First-principles data

[DFT (PBEsol)] Co1 Cu8 (I4/mmm, No. 139) (remark: without LO-TO splitting): maximum zone-center phonon frequency (no LO-TO splitting) = 244 cm⁻¹
[SevenNet-l3i5 (machine-learned potential)] Au1 Cu1 In2 Se4 (I-4, No. 82) (remark: without LO-TO splitting): maximum zone-center phonon frequency (no LO-TO splitting) = 190 cm⁻¹
[HSE06 hybrid DFT] Cu1 La1 Sc1 Si2 (I-4m2, No. 119): mean density of states in a window of roughly ±0.2 eV centred on EF = 0.428 states/eV per atom
[DFT (PBEsol)] ordered Sc0.5In0.25Al0.25N (Cmmm, No. 65) (remark: doubtful): ε(0) = 45.8
[WC] wurtzite InP (P63mc): computed minimum direct band gap = 0.610 eV; vs experiment: InP (P63mc): band gap = 1.42 eV (nanostructure, 300 K, photoluminescence)
[r2SCAN+rVV10] Ge2 Mn1 Se4 (R-3m, No. 166), at 2 GPa: relative volume variation = -4.340 %
[HSE06+D3] Ag1 Ca1 Cl1 S1 (R-3m, No. 166): computed minimum direct band gap = 2.948 eV
[HSE06 hybrid DFT] Au1 Ge1 Li2 (F-43m, No. 216): mean density of states in a window of roughly ±0.2 eV centred on EF = 0.222 states/eV per atom, average Fermi velocity = 11.32 10⁵ m/s
[r2SCAN+rVV10] F2 Na1 S2 (C2/m, No. 12): mean density of states in a window of roughly ±0.2 eV centred on EF = 0.075 states/eV per atom
[HSE06 hybrid DFT] L21 MnCu2Al: E_form = -0.21 eV per atom
[r2SCAN meta-GGA] C4 Mo1 V4 (I4/m, No. 87): E_form = -0.57 eV per atom
[DFT (PBEsol)] As2 La3 P1 (P-3m1, No. 164): wavenumber of the lowest-lying optical phonon at the Brillouin zone centre (negative if imaginary) = 83.96 cm⁻¹
[r2SCAN+rVV10] Al1 N7 Sc6 (R-3, No. 148) (remark: doubtful: it includes the strain energy of another functional's geometry): E_form = -2.13 eV per atom
[mBEEF] MgZnSe2 (P-4m2), +2.25% biaxial strain in the (001) plane: total energy per atom referenced to zero strain = 6.638 meV per atom, mean in-plane stress (negative in compression) = 1.867 GPa
[DFT-LDA] Sc2Ni2Ge (Immm), +3% biaxial strain in the (010) plane: mean density of states in a window of roughly ±0.2 eV centred on EF = 0.686 states/eV per atom, total energy per atom referenced to zero strain = 18.83 meV per atom, mean in-plane stress (negative in compression) = 6.633 GPa
[HSE06 hybrid DFT] ordered Cd0.5Hg0.5S (R3m, No. 160): mean atomic volume = 25.7 Å³ per atom